First-principles data

r2SCAN+D3(BJ) predicts that Bi on the Zr site in orthorhombic ZrSrO3 [Pnma, No. 62] (1-in-8 replacement) has a ΔE_sub of 8.72 eV. r2SCAN+D3(BJ) gives a two-dimensional structure of trigonal AsP [P3m1, No. 156] (4 layers thick) (remark: doubtful: the smearing may have much effect on the result) a CBM depth below vacuum of 5.41 eV. hybrid DFT (HSE06) predicts that Sn substituting for Ga (next to 1 As and 3 Sb) in Ga2AsSb [Pmn21] (1 in 16) has a theoretical widest DOS gap near the Fermi level EF of 0.489 eV and a theoretical electronic gap between occupied and empty levels of 0.000 eV. In experiments on undoped GaAs0.5Sb0.5 (alloy, F-43m), the band gap is 0.81 eV. PET-MAD-S 1.6 (machine-learned potential) gives trigonal Cu3Ca2 [P-3m1, No. 164] a K0 of 39 GPa. rev-vdW-DF2 gives trigonal Al4Ga4Te3SeS4 [P3m1, No. 156] a ΔE_mix vs. P3m1 GaAlTeS and P3m1 GaAlSeS of 1.533 meV per atom. hybrid DFT (HSE06) predicts that Sr substituting for Ba (5-fold site) in Ba2YO3F [P4/nmm] (1 in 8) (remark: doubtful: it includes the strain energy of another functional's geometry) has a ΔE_sub of 0.13 eV. DD-r2SCANH gives Mo on the Pt site in tetragonal PtS (1-in-16 replacement) (remark: doubtful: the moment doesn't fit the electron count, so bands are partly filled on this k-mesh) a theoretical widest DOS gap near the Fermi level EF of 0.338 eV, a theoretical electronic gap between occupied and empty levels of 0.000 eV, a net spin magnetization integrated over the cell of 1 μ_B and a maximum local spin moment of 0.513 μ_B. In experiments on undoped PtS (P42/mmc), the optical gap is 1.4 eV (at an unstated temperature, by diffuse reflectance). SevenNet-l3i5 (machine-learned potential) gives a neutral missing N atom in tetragonal ZnRuMn2N [P4/mmm, No. 123] (supercell size: 40 atoms, reference: pure elements) an E_f of 0.05 eV. r2SCAN+D3(BJ)-ATM predicts that a (11-20)-oriented trigonal Ga2Mo3TiC2 surface [P3m1, No. 156] (6.1 Å thick film) has a WF of 3.80 eV. DFT (r2SCAN) predicts that the (010) surface of BaAuBiSe3 [P21/m] (4.2 Å film) (remark: doubtful: the cells may differ in a second way, such as a distortion that only some of them made, so their differences needn't come from the stated change) has a valence band maximum below the vacuum level of 4.87 eV. PET-OMAD-S (machine-learned potential) predicts that a neutral missing Zn atom (9-fold site) in hexagonal Zn4Mg6Sr [P-6m2, No. 187] (supercell size: 33 atoms, reference: pure elements) has an E_f of 0.61 eV. DD-RSH-CAM gives a neutral missing C atom in tetragonal Al2CO [P-4m2, No. 115] (supercell of 32 atoms) a theoretical electronic gap between occupied and empty levels of 0.893 eV. DFT (r2SCAN) predicts that orthorhombic Al6Pt2CaSr [Amm2, No. 38] has a crystallographic density Dx of 5.585 g cm⁻³, a nearest-neighbor distance averaged over all atoms of 2.641 Å, a unit-cell parameter a of 6.087 Å, a lattice parameter b of 6.084 Å, a lattice constant c of 10.91 Å and a mean separation ⟨d⟩ between strontium and its 16 closest neighbors of 3.385 Å. DFT (PBEsol) predicts that hexagonal Ga3CoFe2Zr3 [P-6, No. 174] has an atomic volume of 15.1 A^3/atom. hybrid DFT (HSE06) gives a (110) thin film of NiK2O2 (≈11 Å thick, Ni → Co substitution at the outermost Ni sites) a CBM depth below vacuum of 1.35 eV. DFT (r2SCAN) predicts that Zr substituting for Y in Y2PtCu4Ga3 [P-4m2] (1 in 8) has a unit-cell parameter a of 3.969 Å, a lattice constant c of 10.56 Å, a mean dopant-site bond length (CN = 16) of 3.140 Å and a relative variation of the volume per atom of -1.096 %. r2SCAN+D3(BJ)-ATM gives orthorhombic ZnCdO2 [Pna21, No. 33] an E_form of -1.41 eV atom⁻¹. PBEsol+DMFT gives a (001)-oriented tetragonal SnTiZr surface [P4/nmm, No. 129] (7.7 Å thick film) a theoretical energy gap of 0.00 eV. TASK predicts that orthorhombic Mo3Ti [Cmmm, No. 65] has a near-Fermi-level density of states (DOS, window half-width ≈ 0.2 eV) of 0.787 states/eV per atom and a Fermi-surface average of vF of 4.914 10⁵ m/s. r2SCAN+D3(BJ) predicts that a neutral F self-interstitial in cubic LuF3 [Pm-3m, No. 221] (Lu-rich environment, 32 atoms per supercell) (remark: doubtful: it includes the strain energy of another functional's geometry) has an E_f of 6.07 eV. MACE-MPA-0 (machine-learned potential) gives orthorhombic Ga5P3As2 [Imm2, No. 44] a Debye temperature (elastic) of 359.7 K. DFT (PBEsol) predicts that monoclinic Ni7Pt2Co2 [C2/m, No. 12] has a vL (polycrystal) of 5.552 km/s, an aggregate shear-wave velocity VS of 2.901 km/s and a Debye temperature (elastic) of 430.0 K. GFN1-xTB (tight binding) gives Hf on the Nb site (site 1 of 2) in hexagonal NbSe2 [P63/mmc, No. 194] (1-in-12 replacement) (remark: doubtful: it relaxed to a cell whose proportions differ from the given one's by over 8%) a near-Fermi-level density of states (DOS, window half-width ≈ 0.4 eV) of 1.040 states/eV per atom. PET-MAD-S 1.6 (machine-learned potential) gives MgCu6Zn6 [P6/mmm] an E_form of -0.12 eV atom⁻¹.